With r²SCAN+rVV10, we obtain for SrAl₂TiO₆ [P4/mmm] (constrained to the SrAl₂ZrO₆ lattice) a hole mass (harmonic mean over directions) of 0.675 m_e.
Calculations on Al₂B₂N₃P [Pmm2] (1 GPa) with rev-vdW-DF2 (remark: doubtful) yield a hole mass (harmonic mean over directions) of 0.885 m_e.
With PBEsol, we obtain for YScLa₂O₆ [P3̄m1] (remark: doubtful) a hole mass (harmonic mean over directions) of 2.781 m_e.
With PBE, we obtain for LaYO3 [P3m1] (remark: doubtful) a hole mass (harmonic mean over directions) of 1.105 m_e.
With PBE, we obtain for LuCdAlC₂ [P4̄m2] a hole mass (harmonic mean over directions) of 0.635 m_e.
With PBEsol, we obtain for Al3P2As [Imm2] a hole mass (harmonic mean over directions) of 0.308 m_e, a shear modulus (Hill average) of 43.59 GPa, a Young's modulus (Hill average) of 111.0 GPa, a Poisson's ratio (Hill average) of 0.274 and a Vickers hardness (empirical estimate) of 6.582 GPa.
Calculations on InGaAl₂O₆ [R3] with PBEsol yield a hole mass (harmonic mean over directions) of 1.818 m_e.
With AM05, we obtain for Na4SSe [P4/mmm] (-1% biaxial strain in the (001) plane) (remark: doubtful) a hole mass (harmonic mean over directions) of 0.866 m_e.
Calculations on zinc-blende GeC ((001) biaxial strain, ε_∥ = +3%, ε_⊥ = 0) with PBEsol yield a hole mass (harmonic mean over directions) of 0.328 m_e, an energy relative to the unstrained cell of 27.25 meV/atom and a mean in-plane stress, positive in tension of 11.60 GPa.
Calculations on ScGa₂AlO₆ [Cm] (+4.5% (001) biaxial strain) with r²SCAN yield a hole mass (harmonic mean over directions) of 1.197 m_e.
With PBE+D3(BJ), we obtain for TiS₃ [P2₁/m] (+0.75% (001) biaxial strain) (remark: doubtful: the gap is so narrow that the bands may be inverted) a hole mass (harmonic mean over directions) of 0.716 m_e. In the lab, unstrained TiS3 (P21/m) shows a hole mass of 0.37 m_e (along a, nano-ARPES).
Calculations on LaOBiTe₂ [P4/nmm] with r²SCAN+rVV10 yield a hole mass (harmonic mean over directions) of 0.691 m_e, a shear modulus (Hill average) of 18.96 GPa, a Young's modulus (Hill average) of 50.96 GPa, an elastic constant C11 of 111.0 GPa and an elastic constant C12 of 50.27 GPa.
With PBEsol, we obtain for CdMnSe₂ [Cm] (+0.8% (010) biaxial strain) a hole mass (harmonic mean over directions) of 0.966 m_e, a largest spin moment on one atom of 4.149 μB, an energy relative to the unstrained cell of 0.628 meV/atom and a mean in-plane stress, positive in tension of 0.520 GPa.
With PBEsol, we obtain for Mg₂Zn₃O₅ [R3m] (4.5 GPa) a hole mass (harmonic mean over directions) of 0.820 m_e.
With PBEsol+D3(BJ), we obtain for InGa3TeSe3 [P3m1] (-1.6% biaxial strain in the (0001) plane) a hole mass (harmonic mean over directions) of 0.203 m_e.
With PBE, we obtain for NaMgGaO₃ [C2/c] a hole mass (harmonic mean over directions) of 2.616 m_e.
Calculations on Ba2ZrSnO6 [P4/mmm] with PBE (remark: doubtful) yield a hole mass (harmonic mean over directions) of 1.207 m_e.
Calculations on a two-dimensional structure of HfZrSe₄ (+2% in-plane biaxial strain) with PBE yield a hole mass (harmonic mean over directions) of 0.182 m_e.
With PBEsol, we obtain for ScYGaN₃ [Cm] a hole mass (harmonic mean over directions) of 0.475 m_e.
With PBEsol, we obtain for Mg2ZrTiO6 [I4mm] (remark: doubtful) a hole mass (harmonic mean over directions) of 1.408 m_e.
Calculations on Cd₆S₃Se₂Te [Cm] with PBE+D4 yield a hole mass (harmonic mean over directions) of 0.253 m_e.
With LDA, we obtain for Zn₃S₂Se [I4̄m2] (-1.5% (001) biaxial strain) a hole mass (harmonic mean over directions) of 0.296 m_e, an energy relative to the unstrained cell of 2.728 meV/atom and a mean in-plane stress, positive in tension of -1.508 GPa.
Calculations on Sc₅In₂N₇ [R3̄m] (+2.25% (0001) biaxial strain) with PBE yield a hole mass (harmonic mean over directions) of 0.566 m_e and a mean in-plane stress, positive in tension of 9.054 GPa.
Calculations on Ge₂SiN₄ [Pm] with PBE yield a hole mass (harmonic mean over directions) of 1.495 m_e.